Simulation summary

Calculations on Ge substituting for As (GeAs) in tetragonal NbAsO5 [No. 129] (sublattice concentration 1/4) with r2SCAN yield a unit-cell parameter a of 6.726 angstrom, a unit-cell edge length c of 4.036 angstrom, an average distance from the dopant site to its 4 nearest neighbors of 1.737 angstrom and a ΔV/V (per-atom volumes) of 0.063 %. Calculations on cubic Rb3NaMg4F12 [No. 229] with PBE yield a unit-cell parameter a of 8.176 angstrom. Calculations on Ge substituting for P (GeP) (site 1 of 4) in triclinic PtSn3P2 [No. 1] (x_Ge = 8.33%) with r2SCAN yield a unit-cell parameter a of 5.432 angstrom, a lattice parameter b of 6.088 angstrom, a unit-cell edge length c of 8.901 angstrom, an average distance from the dopant site to its 4 nearest neighbors of 2.591 angstrom and a ΔV/V (per-atom volumes) of 0.517 %. Calculations on rhombohedral CuRh2N2Cl2 [No. 160] with PBEsol yield a unit-cell parameter a of 6.207 angstrom and a unit-cell edge length c of 17.24 angstrom. With LDA, we obtain for Te substituting for As (TeAs) in orthorhombic InAs [No. 36] (+1.2% equibiaxial strain parallel to (11-20), Te doping level 25%) a unit-cell parameter a of 4.413 angstrom, a lattice parameter b of 7.464 angstrom, a unit-cell edge length c of 7.085 angstrom, an average distance from the dopant site to its 4 nearest neighbors of 2.844 angstrom and a ΔV/V (per-atom volumes) of 5.250 %. With r2SCAN, we obtain for Zr substituting for Hf in HfTi4N5 [R-3m] (1 in 4) a unit-cell parameter a of 3.044 angstrom, a unit-cell edge length c of 37.17 angstrom, an average distance from the dopant site to its 6 nearest neighbors of 2.238 angstrom and a ΔV/V (per-atom volumes) of 0.162 %. With PBEsol, we obtain for orthorhombic ordered Hf0.5Zr0.5Si [No. 31] a unit-cell parameter a of 3.770 angstrom, a lattice parameter b of 6.892 angstrom, a unit-cell edge length c of 5.243 angstrom, a density ρ of 7.945 g/cm³, a ⟨d_NN⟩ of 2.581 angstrom and a minimum nearest-neighbour distance of 2.457 angstrom. Calculations on P substituting for O (2-fold site) in BaSr2MgGe2O8 [P-3m1] (1 in 16) with PBE yield a unit-cell parameter a of 5.693 angstrom, a unit-cell edge length c of 7.490 angstrom, an average distance from the impurity site to its closest neighbour of 2.195 angstrom and a ΔV/V (per-atom volumes) of 4.491 %. Calculations on Ag substituting for Cd (AgCd) in tetragonal CdAl2Se4 [No. 141] (sublattice concentration 1/4) with PBEsol yield a unit-cell parameter a of 7.609 angstrom, a unit-cell edge length c of 10.85 angstrom, an average distance from the dopant site to its 4 nearest neighbors of 2.559 angstrom and a ΔV/V (per-atom volumes) of -0.861 %. Calculations on WMoSi4 [Cmmm] with PBE yield a unit-cell parameter a of 4.559 angstrom, a lattice parameter b of 7.870 angstrom, a unit-cell edge length c of 4.559 angstrom, a density ρ of 7.960 g/cm³, a ⟨d_NN⟩ of 2.608 angstrom and a minimum nearest-neighbour distance of 2.598 angstrom. Calculations on cubic AlN [No. 216] with PBEsol yield a unit-cell parameter a of 4.388 angstrom, a density ρ of 3.223 g/cm³, a ⟨d_NN⟩ of 1.900 angstrom and a minimum nearest-neighbour distance of 1.900 angstrom. Experiment gives AlN (F-43m) a = 4.38 Å (zincblende, 298 K). Experiment gives AlN (2H, P63mc) a density of 3.26 g/cm³. With PBEsol, we obtain for trigonal Ga2Al2N3P [No. 156] a unit-cell parameter a of 3.288 angstrom and a unit-cell edge length c of 10.96 angstrom. With PBEsol, we obtain for monoclinic AlIn3P2As2 [No. 6] a unit-cell parameter a of 5.855 angstrom, a lattice parameter b of 4.146 angstrom and a unit-cell edge length c of 8.327 angstrom. With r2SCAN, we obtain for Bi substituting for Mg (BiMg) in trigonal ordered Mg0.25Zn0.75O [No. 156] (sublattice concentration 1/4) a unit-cell parameter a of 3.303 angstrom, a unit-cell edge length c of 10.52 angstrom, an average distance from the dopant site to its 4 nearest neighbors of 2.226 angstrom and a ΔV/V (per-atom volumes) of 4.772 %. With PBE, we obtain for Sb substituting for Ge (SbGe) (site 2 of 2) in monoclinic SnGe2N4 [No. 9] (sublattice concentration 1/8) a unit-cell parameter a of 6.990 angstrom, a lattice parameter b of 10.29 angstrom, a unit-cell edge length c of 6.166 angstrom, an average distance from the dopant site to its 4 nearest neighbors of 2.136 angstrom and a ΔV/V (per-atom volumes) of 2.760 %. With PBE, we obtain for tetragonal SiO2 [No. 141] a unit-cell parameter a of 3.542 angstrom and a unit-cell edge length c of 8.564 angstrom. With r2SCAN, we obtain for Ag3In2Sn [P4/mmm] a unit-cell parameter a of 3.086 angstrom and a unit-cell edge length c of 13.14 angstrom. Calculations on trigonal ordered MoS0.5Se1.5 [No. 156] with PBE+D3(BJ) yield a unit-cell parameter a of 3.244 angstrom and a unit-cell edge length c of 12.57 angstrom. With PBE+D3(BJ), we obtain for tetragonal Bi2Pd a unit-cell parameter a of 3.362 angstrom, a unit-cell edge length c of 12.74 angstrom, a density ρ of 12.10 g/cm³, a ⟨d_NN⟩ of 2.967 angstrom and a mean interlayer spacing ⟨d⟩ of 6.369 angstrom. In experiments on it, a = 3.362, c = 12.983 Å (body-centred tetragonal beta phase) and the density is 11.87 g/cm³ (β, X-ray density). With PBEsol, we obtain for B substituting for C (BC) (next to 4 Nb and 2 Ta) in tetragonal Ta2NbC3 [No. 139] (sublattice concentration 1/15) a unit-cell parameter a of 3.146 angstrom, a unit-cell edge length c of 13.38 angstrom, an average distance from the dopant site to its 6 nearest neighbors of 2.235 angstrom and a ΔV/V (per-atom volumes) of 0.518 %. Calculations on tetragonal Sc2BC2 [No. 139] ((001) biaxial strain, ε_∥ = -0.75%) with PBEsol yield a unit-cell parameter a of 3.277 angstrom and a unit-cell edge length c of 10.62 angstrom. Measurements on unstrained Sc2BC2 (I4/mmm) find a = 3.326, c = 10.674 Å (diffraction). With PBEsol, we obtain for In substituting for Sn in SnSi2Ge3 [I-4m2] (1 in 5) a unit-cell parameter a of 4.022 angstrom, a unit-cell edge length c of 17.47 angstrom, an average distance from the dopant site to its 4 nearest neighbors of 2.579 angstrom and a ΔV/V (per-atom volumes) of -0.074 %. With PBE, we obtain for Sb substituting for Si (SbSi) (site 3 of 5) in trigonal PbSi5C6 [No. 156] (sublattice concentration 1/15) a unit-cell parameter a of 3.222 angstrom, a unit-cell edge length c of 15.99 angstrom, an average distance from the dopant site to its 4 nearest neighbors of 2.137 angstrom and a ΔV/V (per-atom volumes) of 2.472 %. Calculations on orthorhombic BeCd2HgSe4 [No. 25] with PBEsol yield a unit-cell parameter a of 4.092 angstrom, a lattice parameter b of 8.252 angstrom and a unit-cell edge length c of 5.936 angstrom.